Compound	Symmetry	System	measured	Method	Remark	E_f [eV/atom]
RbCsKCu3P2	R-3m	2 + 2 superlattice	-	DFT (LDA)	doubtful: it includes the strain energy of another functional's geometry	-0.26
rock-salt TiN	Fm-3m	-	formation enthalpy = -1.75 eV/atom (cubic, 298 K)	DFT-r2SCAN	-	-1.98
Ti3Al	P63/mmc	-	formation enthalpy = -96 kJ/mol	SevenNet-0 (machine-learned potential)	-	-0.33
VPdAu	Pmmn	2 + 2 superlattice	-	DFT-PBEsol	-	-0.18
FeIr₃	#221	-	-	SevenNet-0 (machine-learned potential)	not the ground state	-0.04
HfTiCSi	Pm	-	-	vdW-DF-cx	doubtful: it includes the strain energy of another functional's geometry	-0.78
Ba3Sr3Sn2O2	R-3m	2 + 2 superlattice	-	BEEF-vdW	-	-1.51
PdPtZn₂O₄	#166	SL with (m, n) = (1, 1)	-	DFT-r2SCAN	-	-0.93